First-principles data

GeSb2SeTe3, neutral Se vacancy in a sheet, 28-atom cell, from the pure elements
functional: LDA
E_form: 1.8 eV

Al3 B1 Ga3 In2 N12 Sc3 in #143
functional: r2SCAN+D3(BJ)-ATM
me*: 0.27 m0

O7 Sc2 Si1 Ti1 in #8, (010) surface plane, slab thickness = 4.3 Å
functional: PBE
remark: doubtful: it includes the strain energy of another functional's geometry
surface energy: 1.3 J m-2

Ga1 In2 Te3 in #164, Ge atom occupying a Ga lattice site, site fraction 1/4
functional: PBE
average DOS within approximately ±0.4 eV of the Fermi level: 0.442 states/eV per atom

Al1 Ga1 S3 in #9
functional: r2SCAN+rVV10
remark: doubtful: it includes the strain energy of another functional's geometry
formation enthalpy: -1.1 eV atom⁻¹

Ge1 Hf1 O8 Ti2 in #21, neutral vacant O site (next to 1 Hf and 2 Ti), calculated in a cell of 36 atoms
functional: PBEsol
mean radial displacement of the defect's first coordination shell (positive outward): 0.069 angstrom
largest displacement magnitude among host-lattice atoms: 0.105 angstrom

tetragonal cesium superoxide, (001) surface plane, slab thickness = 14.3 Å
functional: PBEsol
surface energy: 0.1 J m-2

Pt in Fm-3m, Ag substituting for Pt, 1 in 27
functional: AM05
remark: doubtful: it includes the strain energy of another functional's geometry
substitution energy: 0.2 eV

ZrMoS4 in P-6m2, Bi substituting for Mo, 1 in 4
functional: PBEsol
average DOS within approximately ±0.4 eV of the Fermi level: 0.397 states/eV per atom

MoSeS in P-3m1, neutral S interstitial, 36-atom cell
functional: HSE06@PBE
calculated maximum gap around the Fermi energy: 0.782 eV
calculated ε(lowest unoccupied) − ε(highest occupied): 0.782 eV
measured: MoSeS (Janus 1H monolayer, P3m1): optical gap 1.75 eV (monolayer, 77 K, photoluminescence)

C1 N1 Nb2 in #58
functional: SevenNet-0 (machine-learned potential)
energy relative to the composition-weighted average of NbN and NbC in their P63/mmc forms: -14.30 meV atom⁻¹

Fe1 Li1 P1 in #129, (100) surface plane, slab thickness = 9.2 Å
functional: PBE
remark: doubtful
mean nearest-neighbor separation: 2.321 angstrom
slab thickness d between the centres of the outermost atoms: 7.396 angstrom
shortest interatomic distance: 2.138 angstrom